First-principles data

* NbTiN (space group P31m): r2SCAN formation energy from the elements -1.27 eV/atom
* CaPtIn2 (space group Cmcm, orthorhombic): HSE06 formation energy from the elements -0.81 eV/atom
* AgMg5 (space group P-62m, hexagonal): MS2 (remark: doubtful: it includes the strain energy of another functional's geometry) formation energy from the elements -0.07 eV/atom
* TiAl (space group Pnma, orthorhombic): HSE06 (remark: doubtful: it includes the strain energy of another functional's geometry) formation energy from the elements -0.43 eV/atom [experimental value: TiAl (P4/mmm): formation enthalpy -72.7 kJ/mol]
* TiSi (space group Cmcm, orthorhombic): r²SCAN+SOC (remark: doubtful: it includes the strain energy of another functional's geometry) formation energy from the elements -0.79 eV/atom [experimental value: TiSi (Pnma): formation enthalpy -159 kJ/mol]
* InAl5 (space group P4/mmm): HSE06 formation energy from the elements 0.08 eV/atom
* RhNiCuAl3 (space group P4mm, tetragonal): r²SCAN+rVV10 formation energy from the elements -0.68 eV/atom
* TaMn4Rh (space group F-43m, cubic): r²SCAN+rVV10 formation energy from the elements 0.08 eV/atom
* Zr3GeO8 (space group Pmmm): HSE06 formation energy from the elements -3.00 eV/atom
* LaRhNiGa2 (space group I-4m2, tetragonal): HSE06 formation energy from the elements -0.76 eV/atom
* MoRu3RhAl3 (space group Amm2): HSE06 (remark: doubtful: it includes the strain energy of another functional's geometry) formation energy from the elements -0.83 eV/atom
* BaCaSbF (space group P4/nmm, tetragonal): r²SCAN+SOC formation energy from the elements -2.31 eV/atom